HSE06+D3 run on tetragonal rubidium dihydrogen phosphate finished: volume = 12.6 Å³ per atom [observed: RbH2PO4 (Fdd2): volume 13.04 Å³/atom (diffraction)]
revPBE+D3 run on Zn2Te3O8 [C2/c] (remark: of the electrons alone, at long wavelengths) finished: refractive index = 2.12, birefringence = 0.288
OFR2 run on PrNi intermetallic [Cmcm] finished: volume = 21.6 Å³ per atom [observed: volume 22.06 Å³/atom (diffraction)]
B3LYP run on copper diphosphide [P2_1/c] finished: theoretical least direct gap = 2.08 eV
vdW-DF-cx run on c-boron arsenide finished: elastic constant C33 = 271 GPa, elastic constant C44 = 147 GPa, elastic constant C66 = 147 GPa [observed: C44 149 GPa (cubic, single crystal, 298 K)]
LDA run on brownmillerite-type dicalcium ferrite finished: bulk modulus = 141 GPa
r2SCAN run on sperrylite (platinum diarsenide) finished: cohesive energy = 4.40 eV per atom
HSE06 run on γ-Ge3N4 [Fd-3m], on the r2SCAN structure finished: theoretical band gap = 3.43 eV
PBE run on defect chalcopyrite In2HgTe4 finished: lattice constant a = 6.410 Å, lattice constant c = 12.692 Å [observed: a = 6.186, c = 12.37 Å (defect chalcopyrite, 298 K, structure assignment marked uncertain)]
PBE+U run on tetragonal scheelite BVO finished: static dielectric constant = 83.5 [observed: BiVO4 (C2/c): static permittivity 68 (ceramic, microwave frequency)]
revPBE run on silver tantalate [R3c] finished: formation energy = -1.85 eV per atom
revTPSS, Reuss's bound, as under hydrostatic pressure run on barium manganese fluoride [Cmc2_1] finished: bulk modulus = 50 GPa
MS2 run on zincochromite (zinc chromite) finished: spin moment of Cr = 2.36 μB
PET-MAD, harmonic, on a structure that the potential relaxed and DFT didn't run on rock-salt CaS [Fm-3m] (remark: without LO-TO splitting) finished: highest zone-center phonon frequency = 226 cm⁻¹ [observed: highest zone-centre phonon 232 cm⁻¹ (infrared spectroscopy)]
PBE+D3 run on C15 Rh2Sm (remark: 4f moments left out) finished: net magnetic moment = 0.00 μB per atom [observed: saturation moment per atom 0.11 μB (polycrystal, 2 K, vibrating sample magnetometry at 5 T)]
OFR2 run on CrB-type PtHf finished: formation energy = -1.18 eV per atom [observed: formation enthalpy -226 kJ/mol (experimental value quoted from Gachon et al.)]